First-principles data

Within rev-vdW-DF2, SiC (space group P3m1) is found to have a D(E) averaged from about 0.4 eV below to about 0.4 eV above EF of 0.225 states/eV per atom.

ordered CdS₀.₅Se₀.₅ (space group P3m1) (uniaxial strain ∥ [112̄0]: +1.5%, transverse dimensions constant) was studied in PBEsol, where its effective mass of electrons equals 0.08 m₀.

Within PET-MAD-S 1.6 (machine-learned potential), Ba2Hf2P3I3 (space group P-6m2) is found to have a mean atomic volume of 32.6 Å³/atom.

Within RPBE, TlPbClI₂ (space group P4/mmm) (pressurized to 1.5 GPa) is found to have a calculated energy gap of 1.44 eV.

ScBN2 (space group Pmmn) was studied in SevenNet-0 (machine-learned potential) (remark: doubtful: it includes the strain energy of another functional's geometry), where its formation energy per atom equals -0.94 eV/atom.

Within PBEsol, KScZr₂O₆ (space group I4̄2m) is found to have a formation energy per atom of -3.13 eV/atom.

WZ AlAs was studied in GFN1-xTB (tight binding), where its C44 equals 22.01 GPa, its νH equals 0.320, its HV (empirical estimate) equals 4.138 GPa, its longitudinal wave speed cL in a polycrystal equals 5.155 km/s, its isotropic aggregate VS equals 2.650 km/s and its ΘD (elastic) equals 316.9 K. When AlAs (F-43m) is measured, the Poisson's ratio is 0.27, the Knoop hardness is 5 GPa and the longitudinal speed of sound is 5.7 km/s (approximate, derived from GaAs/AlAs superlattice line frequencies with elastic model, along growth axis, Raman folded acoustic phonons). When AlAs (sphalerite, F-43m) is measured, the Debye temperature is 417 K.

Within MACE-MPA-0 (machine-learned potential), L12 NbRu3 (space group Pm-3m) (at 2.5 GPa) is found to have a mean atomic volume of 14.9 Å³/atom.

Within PBEsol, Sc4AlGaN6 (space group P4/nmm) (-1.5% biaxial strain in the (100) plane) is found to have a strain energy per atom of 7.758 meV/atom and an average of the two in-plane principal stresses (tension taken as positive) of -7.795 GPa.

ordered In₀.₂₅Ga₀.₇₅N (space group Pm) (uniaxial strain ∥ [010]: +2%, transverse dimensions constant) was studied in SCAN, where its mh* (harmonic average over directions) equals 0.360 m₀, its strain energy per atom equals 3.922 meV/atom and its uniaxial stress σ (positive in tension) equals 6.110 GPa.

ZrFe₆Ga₆ (space group Immm) was studied in LDA, where its calculated energy gap equals 0.00 eV.

wurtzite HgS (space group P63mc) was studied in Stillinger-Weber (force field), where its lowest zone-centre optic mode frequency (negative when imaginary) equals 54.82 cm⁻¹.

Sr₂RuO₂S₂ (space group I4/mmm) was studied in PBEsol, where its mean atomic volume equals 17.0 Å³/atom.

Within HSE06+D3(BJ), Al3P2As (space group P3m1) is found to have a calculated Eg (direct) of 3.258 eV.

Within LDA, WMo2N3 (space group C2/m) (remark: doubtful: it includes the strain energy of another functional's geometry) is found to have a formation energy per atom of -0.98 eV/atom.

ordered In₀.₂₅Al₀.₇₅N (space group P3m1) (biaxially strained by -0.5% in the (0001) plane) was studied in PBEsol, where its lattice strain Δd/d0 of the (0001) planes equals 0.291 %.

Within r2SCAN, a free-standing 2D crystal of Sb₂Te₃ is found to have an effective mass of electrons of 0.11 m₀.

Within LDA, GeO (space group Cmc2₁) is found to have an effective mass of electrons of 0.34 m₀.

ordered Sn₀.₅Si₀.₅O₂ (space group I4₁/a) was studied in PW91, where its mean atomic volume equals 10.2 Å³/atom.

PdPt₅Ge₃ (space group Amm2) was studied in PET-OMAD-S (machine-learned potential), where its mean atomic volume equals 15.1 Å³/atom.

Within PET-OMat-S (machine-learned potential), Ru2NiCu (space group R3m) is found to have a G_Hill of 99.78 GPa, a Hill-averaged Young's modulus of 258.6 GPa, a C11 of 389.6 GPa, a C12 of 146.2 GPa, a C13 of 119.3 GPa and a C33 of 357.5 GPa.

GeTiO4 (space group F-43m) was studied in PBE, where its ρ equals 2.207 g/cc, its mean nearest-neighbor separation equals 1.761 Å, its length of lattice vector a equals 8.220 Å and its average distance from the Ti site to its 4 nearest neighbors equals 1.808 Å.

Within PBEsol, Zn2SeTe (space group P3m1) (+3% biaxial strain in the (0001) plane) is found to have a mean atomic volume of 26.1 Å³/atom.

Within PBEsol, cubic perovskite RbVF₃ is found to have a largest single-site spin moment (m_max) of 2.159 μ_B.

Within SCAN, CaAl2ZrO6 (space group P4/mmm) is found to have a mh* (harmonic average over directions) of 0.790 m₀.

Sc₂O₂S (space group P6₃/mmc) (uniaxial [11̄00] strain of +1.5%) was studied in PBEsol, where its effective mass of electrons equals 0.79 m₀.

GaAl₂BN₄ (space group Cm) was studied in r2SCAN (remark: doubtful: it includes the strain energy of another functional's geometry), where its formation energy per atom equals -1.10 eV/atom.

K₂NiO₂ (space group I4/mmm) (biaxially strained by -1.2% in the (001) plane) was studied in SevenNet-l3i5 (machine-learned potential), where its lowest zone-centre optic mode frequency (negative when imaginary) equals 99.15 cm⁻¹.

Within SevenNet-0 (machine-learned potential), Fe4SnSi3 (space group R3) is found to have a mean atomic volume of 12.6 Å³/atom.

CrN (space group I4/mmm) (-1% uniaxial strain along [001]) was studied in PBEsol, where its mean strain normal to the load axis equals 0.136 %.

YLuO₃ (space group P3m1) was studied in PBEsol, where its mh* (harmonic average over directions) equals 0.863 m₀.

Within LDA+SOC, ZnSnBi₂ (space group R3m) is found to have a calculated energy gap of 0.00 eV.